First-principles data

A neutral Ga-on-Te antisite in Li3SrGaTe4 [P-43m] (36-atom cell) was studied in PBEsol (remark: doubtful), where its calculated max. energy gap near E_F equals 0.476 eV.
Within PBE, a neutral Li self-interstitial (Li_i) in AgLi4F5 [C2/m] (30-atom host supercell) is found to have a calculated max. energy gap near E_F of 2.443 eV and a calculated electronic gap between occupied and empty levels of 0.000 eV.
Experimentally, undoped AlN (2H, P63mc) has a band gap of 6.2 eV (direct). A neutral O interstitial defect (O_i) in wurtzite aluminum nitride (36-atom host supercell) was studied in PBEsol+D3(BJ), where its calculated max. energy gap near E_F equals 3.935 eV and its calculated electronic gap between occupied and empty levels equals 3.935 eV.
Within HSE06@PBE, TeSe5 [P1] is found to have a calculated max. energy gap near E_F of 1.345 eV and a calculated electronic gap between occupied and empty levels of 1.345 eV.
A S atom occupying a Se lattice site (SSe) in MoSeTe [P6_3mc] (1 in every 8 substituted) was studied in HSE06@PBE, where its calculated max. energy gap near E_F equals 0.933 eV and its calculated electronic gap between occupied and empty levels equals 0.933 eV.
Measurements on undoped Cu2O (cuprite, Pn-3m) find a band gap of 2.17 eV (single crystal, 1.2 K, optical absorption). N substituting for O in Cu2O [Pn-3m] (1 in 8) was studied in PBE+U, where its calculated max. energy gap near E_F equals 0.750 eV and its calculated electronic gap between occupied and empty levels equals 0.000 eV.
Within r2SCAN+rVV10, MoWSeTe3 [P3m1] is found to have a calculated max. energy gap near E_F of 0.703 eV and a calculated electronic gap between occupied and empty levels of 0.703 eV.
A neutral Be antisite on the Zn site (BeZn) in ZnBeS2 [P3m1] ((0001)-oriented, in-plane biaxial strain of -3%, supercell size 36 atoms) was studied in PBE, where its calculated max. energy gap near E_F equals 2.922 eV and its calculated electronic gap between occupied and empty levels equals 2.922 eV.
The neutral Cd vacancy (VCd) in ZnCdGe2O6 [R3] (40-atom host supercell) was studied in LDA, where its calculated max. energy gap near E_F equals 1.957 eV and its calculated electronic gap between occupied and empty levels equals 0.000 eV.
Al2PAs [Cm] was studied in r²SCAN, where its calculated max. energy gap near E_F equals 1.780 eV and its calculated electronic gap between occupied and empty levels equals 1.780 eV.
Within PBE, a F atom occupying an O lattice site (FO) (next to 1 Cd, 2 Mg and 1 Zn) in Zn2CdMgO4 [Pm] (with 12.5% fluorine) is found to have a calculated max. energy gap near E_F of 0.451 eV and a calculated electronic gap between occupied and empty levels of 0.000 eV.
A neutral Cu interstitial defect (Cu_i) in NbTaLi16P8O [R3] (27-atom host supercell) was studied in PBEsol, where its calculated max. energy gap near E_F equals 1.428 eV and its calculated electronic gap between occupied and empty levels equals 0.000 eV.